Calculated properties

B3LYP run on CdHg2S2Se (Cmc21), at 1.5 GPa finished: calculated electronic band gap = 1.16 eV
DFT (LDA) run on SnPtS4 (tin platinum sulfide) (#156), -1% (0001) biaxial strain finished: calculated electronic band gap = 0.67 eV
DFT-r2SCAN run on NiRhCu3 (Imm2) finished: calculated electronic band gap = 0.00 eV
rVV10 run on C12H12N2Te2 (#2), at a pressure of 1 GPa finished: calculated electronic band gap = 1.03 eV
CAM-B3LYP run on CsAgRuCl6 (cesium silver ruthenium chloride) (#149) finished: calculated electronic band gap = 1.96 eV
MGGAC run on CsAuHgO2 (cesium gold mercury oxide) (#67) finished: calculated electronic band gap = 1.43 eV
DFT-HSE06 run on changchengite (IrBiS), -3.6% strain along [001], no Poisson relaxation finished: calculated electronic band gap = 1.48 eV
rev-vdW-DF2 run on γ-SeO2 finished: calculated electronic band gap = 3.40 eV
HSE06+D3(BJ) run on C18Br6 (#43), at a pressure of 3 GPa finished: calculated electronic band gap = 1.87 eV
WC run on ilmenite NiTiO3 (R-3) (remark: not the ground state) finished: calculated electronic band gap = 0.84 eV
sX-LDA run on C18H18Br2N2O2 (P-1) finished: calculated electronic band gap = 4.05 eV
DFT-HSE06 run on Cd2Zn3SeSTe3 (Cm) finished: calculated electronic band gap = 1.06 eV
r2SCAN+D3(BJ) run on C7H3BrN4 (#4), at a pressure of 1.5 GPa finished: calculated electronic band gap = 2.59 eV
HSE06+D3 run on As2S2Se (#166), +0.75% (0001) biaxial strain finished: calculated electronic band gap = 1.20 eV; vs observed: unstrained As2S2Se (amorphous): optical gap = 1.79 eV (298 K, glass; edge at 15% transmission, 0.178 cm thick (absorption about 8 cm-1), optical transmission)
GLLB-SC run on Na4K2I5Cl (C2/m) finished: calculated electronic band gap = 6.69 eV
DFT-HSE06 run on MgGa2SiAs4 (C2) finished: calculated electronic band gap = 1.31 eV
vdW-DF2 run on Heusler FeCo2Ga finished: calculated electronic band gap = 0.00 eV; vs observed: band gap = 0 eV (metallic, no gap)
DFT-HSE06 run on LiP3O8 (C2/m), on the lattice of LiAs3O8 finished: calculated electronic band gap = 4.31 eV
DSH run on SnTiBr6 (tin titanium bromide) (#12) finished: calculated electronic band gap = 1.88 eV
r2SCANh run on CsRb2ReO4 (cesium rubidium rhenium oxide) (#82), uniaxial strain ∥ [110]: -3.6% finished: calculated electronic band gap = 3.06 eV
DD-RSH-CAM run on C9H7P3 (P-1), +2% biaxial strain in the (001) plane finished: calculated electronic band gap = 2.78 eV
MVS run on Sc3CoAg2 intermetallic (#65), +2.4% (001) biaxial strain finished: calculated electronic band gap = 0.00 eV
DFT-HSE06 run on MoIrCo intermetallic (#11) finished: calculated electronic band gap = 0.00 eV
HSEsol run on Nb4Ru4CN3 (#2) finished: calculated electronic band gap = 0.00 eV
DFT-HSE06 run on Rb2GeCl4 (#12), lattice fixed to that of Rb2SnCl4 (remark: doubtful: it relaxed to a cell whose proportions differ from the given one's by over 8%) finished: calculated electronic band gap = 3.53 eV
DFT-PBEsol run on In2BSbAs2 (Imm2) finished: calculated electronic band gap = 0.00 eV
HISS run on C32H22Br2O2 (#2), at a pressure of 2 GPa finished: calculated electronic band gap = 3.99 eV
DFT-HSE06 run on HfMnPd6 intermetallic (#123) finished: calculated electronic band gap = 0.00 eV
r2SCAN+D3(BJ) run on GaBiS (gallium bismuth sulfide) (#12) finished: calculated electronic band gap = 0.30 eV
GFN1-xTB (tight binding) run on SnSi4CGe4 (#119) finished: calculated electronic band gap = 0.00 eV
DFT-HSE06 run on CaMg5As4 (calcium magnesium arsenide) (#164), -1% (0001) biaxial strain finished: calculated electronic band gap = 1.76 eV
DFT-HSE06 run on HfN (hafnium nitride) (#194) finished: calculated electronic band gap = 0.00 eV; vs observed: HfN (Fm-3m): band gap = 0 eV (a metal, no gap)